Computed values

## GdFeO3 perovskite
HSE06 hybrid DFT results
bulk modulus: 192 GPa
lab value: bulk modulus 182.9 GPa (orthorhombic perovskite, single crystal, high-pressure single-crystal X-ray diffraction)

## cubic BaZrO3
HSE06 hybrid DFT results
bulk modulus: 165 GPa

## Bi2ZnB2O7 (Pba2)
HSE06 hybrid DFT results
bulk modulus: 95 GPa

## karrooite (MgTi2O5)
PET-MAD, Reuss's bound at 300 K, on a structure that the potential relaxed and DFT didn't results
bulk modulus: 156 GPa
lab value: bulk modulus 165 GPa (karrooite, pseudobrookite type, ordered cations, isothermal, K' fixed at 4, high-pressure X-ray diffraction)

## Mn5Si3O12 (Ia-3d)
PBEsol, Reuss's bound at 300 K, on the crystal relaxed again in that results
bulk modulus: 137 GPa
lab value: bulk modulus 151.6 GPa (garnet (blythite), isothermal, high-pressure X-ray diffraction)

## hcp Tc (P6_3/mmc)
r²SCAN+D3 results
bulk modulus: 328 GPa
lab value: bulk modulus 281 GPa

## pyrite-type NiS2 (Pa-3)
OFR2 results
bulk modulus: 101 GPa
lab value: bulk modulus 109 GPa (vaesite, linear P-V fit to 4 GPa, static compression)

## bütschliite K2Ca(CO3)2, based on the r2SCAN crystal structure
AFQMC, under hydrostatic pressure results
remark: in a supercell of 11 atoms, carried to the infinite crystal by the RPA
bulk modulus: 54 GPa
lab value: bulk modulus 46.9 GPa (single crystal, 295 K, single-crystal and powder synchrotron XRD in a diamond anvil cell)

## FeSiO3 (Pbca)
PBE0 results
bulk modulus: 76 GPa
lab value: bulk modulus 101 GPa (ferrosilite, 298 K, adiabatic, Voigt-Reuss-Hill average)

## rock-salt EuTe (Fm-3m)
PBE0 results
bulk modulus: 35 GPa
lab value: bulk modulus 40 GPa (high-pressure compression)

## AlB2-type TaB2 (P6/mmm)
PET-OMat, Reuss's bound at 300 K, on a structure that the potential relaxed and DFT didn't results
bulk modulus: 273 GPa
lab value: bulk modulus 336.3 GPa (AlB2-type hexagonal, powder, equation of state from high-pressure X-ray diffraction)

## CdSiP2 chalcopyrite
HSE06+D3 results
bulk modulus: 92 GPa
lab value: bulk modulus 97 GPa (chalcopyrite)